First-principles data

Formula & Space group & System & Functional & Remark & Result & measured \\
\hline
Mn₄BO₇ & P6₃ & - & PBE+U & - & computed E_CBM − E_VBM over the mesh k-points only (may exceed the true E_g, taken as 0 if below 0.1 eV) 0.00 eV & - \\
ordered Hf₀.₂₅Zr₀.₂₅Ti₀.₅N & Cmmm & (001) in-plane biaxial strain of +4.5% & r2SCAN & - & electronic DOS in a window of about ±0.2 eV centered on the Fermi energy 0.460 states/eV per atom; strain energy per atom 69.80 meV per atom; average in-plane stress (tensile positive) 21.71 GPa & - \\
AgCuCl₂ & P3m1 & (0001) in-plane biaxial strain of +2.4% & PBE & - & hole conductivity effective mass (directional harmonic mean) 0.834 m_0; strain energy per atom 2.538 meV per atom; average in-plane stress (tensile positive) 0.868 GPa & - \\
ordered Mg₀.₂₅Zn₀.₇₅O & Cm & (001) in-plane biaxial strain of +4.5% & PW91 & - & average volume per atom 13 Å³ per atom & - \\
HgMnSi & F4̄3m & - & SevenNet-l3i5 (machine-learned potential) & not the ground state & elastic stiffness coefficient c11 112.4 GPa; elastic stiffness coefficient c12 129.2 GPa; elastic stiffness coefficient c44 7.28 GPa & - \\
Ag & - & - & GFN1-xTB (tight binding) & - & average volume per atom 19 Å³ per atom & volume = 17.06 Å³/atom (diffraction) \\
LiBa2LaTi4O12 & I4/mmm & - & AM05 & - & computed E_g 1.9 eV & - \\
orthorhombic CsPbCl₃ & Pnma & cell parameters taken from CsPbBr₃ & LDA & - & computed E_g 3.0 eV & - \\
Ba2ZrTiO6 & Amm2 & +3% biaxial strain in the (001) plane, other dimensions held & PBE & - & hole conductivity effective mass (directional harmonic mean) 1.345 m_0; strain energy per atom 24.49 meV per atom; average in-plane stress (tensile positive) 8.265 GPa & - \\
ordered NaTa₀.₅Nb₀.₅O₃ & P4/m & - & PBE & - & average volume per atom 12 Å³ per atom & - \\
CaMnN₂ & P6₃/mmc & (112̄0) in-plane biaxial strain of +1.5% & PBE & - & magnetic moment 0.7 μB per atom & - \\
CsTlIBr & P4/mmm & - & r2SCAN & doubtful: it includes the strain energy of another functional's geometry & formation energy -1.4 eV per atom & - \\